Calculations on intermetallic Zr2CrAu (Fm-3m) (fixed Zr2MoAu cell) with HSE12s yield a computed band gap of 0.00 eV.
In the lab, MgGeN2 (Pna21) shows a band gap of 4.28 eV (film, optical transmittance). Calculations on MgGeN2 (R-3m) (+3% biaxial strain in the (10-10) plane) with r²SCAN0 yield a computed band gap of 4.32 eV.
Calculations on Al3BN2Sb2 (Cm) with HSE03 yield a computed band gap of 0.00 eV.
With HSE, we obtain for Mn4Pd4Ge (manganese palladium germanide) (I4/mmm) (remark: not the ground state) a computed band gap of 0.00 eV.
Calculations on Hg6SSe5 (P3m1) (on the lattice of Cd6SSe5) with AM05 yield a computed band gap of 0.00 eV.
Calculations on intermetallic Pd3Al (R-3m) with HSE yield a computed band gap of 0.00 eV.
Measurements on unstrained Ga2S3 (α) find an optical gap of 3.42 eV (77 K). With GGA-PBEsol, we obtain for Ga2S3 (Imm2) (-0.5% biaxial strain in the (001) plane) a computed band gap of 1.38 eV.
Experiment gives unstrained Cu2GeSe3 (Imm2) a band gap of 0.78 eV (direct). With r²SCAN+D3(BJ), we obtain for orthorhombic Cu2GeSe3 (Imm2) (+0.5% biaxial strain in the (001) plane) a computed band gap of 0.00 eV.
Calculations on GaSbO4 (P21/c) with GGA-PBEsol yield a computed band gap of 1.11 eV.
With HSE12s, we obtain for SnSi2 (I41/amd) a computed band gap of 0.55 eV.
Calculations on CoTaO3 (R-3) with LDA (remark: doubtful: the gap is so narrow that the bands may be crossed or inverted) yield a computed band gap of 0.02 eV.
With HSEsol+SOC, we obtain for ordered MgIn1.5Ga0.5O4 (R-3m) a computed band gap of 3.52 eV.
In the lab, Sn3SSe5 (alloy, P-3m1) shows an optical gap of 1.41 eV (300 K, piezoreflectance). Calculations on Sn3SSe5 (R3) with TASK yield a computed band gap of 0.95 eV.
In experiments on Ca3GeO (Imma), the optical gap is 0.8 eV (from a Tauc plot for a direct gap, at room temperature, by diffuse reflectance, on a pressed powder). With B3PW91, we obtain for cubic inverse perovskite Ca3GeO (under an applied pressure of 4 GPa) a computed band gap of 0.00 eV.
With r²SCAN, we obtain for Ga5P4Sb (Imm2) (on the lattice of In5P4Sb) a computed band gap of 0.00 eV.
With GGA-PBEsol, we obtain for InAl2GaAsBi3 (Pm) (at 1 GPa) a computed band gap of 0.00 eV.